First-principles data

Mg2HgZnSe4 [P4mm] / MACE-MPA-0 (machine-learned potential) (remark: doubtful: it relaxed to a cell whose proportions differ from the given one's by over 8%; without LO-TO splitting) / highest optical phonon frequency at Γ: 241 1/cm
hcp Cd / PET-OMat-S (machine-learned potential) (remark: doubtful: it relaxed to a cell whose proportions differ from the given one's by over 8%; without LO-TO splitting) / highest optical phonon frequency at Γ: 101 1/cm
RbYS2 [R-3m], -1% biaxial strain in the (11-20) plane / PBE (remark: without LO-TO splitting) / highest optical phonon frequency at Γ: 266 1/cm
trigonal CdZnSe$_2$ [P3m1, no. 156] / CHGNet 0.3.0+D3(BJ) (machine-learned potential) (remark: without LO-TO splitting) / highest optical phonon frequency at Γ: 191 1/cm
orthorhombic BaSrTi$_2$O$_6$ [Amm2, no. 38], +3% biaxial strain in the (001) plane / PBEsol (remark: without LO-TO splitting) / highest optical phonon frequency at Γ: 631 1/cm
TaTe2, sheet / LDA (remark: without LO-TO splitting) / highest optical phonon frequency at Γ: 214 1/cm
LiMgP [Pnma] / PET-OMAD-S (machine-learned potential) (remark: without LO-TO splitting) / highest optical phonon frequency at Γ: 416 1/cm
rhombohedral Ge$_5$Si$_9$ [R3m, no. 160] / PBE (remark: without LO-TO splitting) / highest optical phonon frequency at Γ: 482 1/cm
tetragonal ZrOS [P4/nmm, no. 129], -3% uniaxial strain along [110] / LDA (remark: without LO-TO splitting) / highest optical phonon frequency at Γ: 630 1/cm
orthorhombic InTaO$_4$ [Cmmm, no. 65], +1% biaxial strain in the (100) plane / PBE (remark: without LO-TO splitting) / highest optical phonon frequency at Γ: 763 1/cm [observed: unstrained InTaO4 (P2/c): highest zone-centre phonon 829 cm⁻¹ (powder, Raman scattering)]
trigonal Se [P3$_1$21, no. 152], +3.6% shear strain between [0001] and [11-20] / PBE+D3(BJ) (remark: without LO-TO splitting) / highest optical phonon frequency at Γ: 205 1/cm [observed: unstrained Se (trigonal selenium, P3121): highest zone-centre phonon 237 cm⁻¹ (single crystal, A1, Raman)]
monoclinic TaSbO$_5$ [P2/m, no. 10] / PBEsol (remark: without LO-TO splitting) / highest optical phonon frequency at Γ: 965 1/cm
purple plague (AuAl$_2$), +1% uniaxial strain along [111], other dimensions held / optB88-vdW (remark: without LO-TO splitting) / highest optical phonon frequency at Γ: 244 1/cm
monoclinic As$_2$Se$_3$ [C2/m, no. 12] / revPBE+D3(BJ) (remark: without LO-TO splitting) / highest optical phonon frequency at Γ: 247 1/cm
trigonal InGaPAs [P3m1, no. 156], -0.8% biaxial strain in the (0001) plane / PBEsol (remark: without LO-TO splitting) / highest optical phonon frequency at Γ: 320 1/cm
orthorhombic BaZrPb$_2$Se$_7$ [Imma, no. 74] / SevenNet-l3i5 (machine-learned potential) (remark: without LO-TO splitting) / highest optical phonon frequency at Γ: 187 1/cm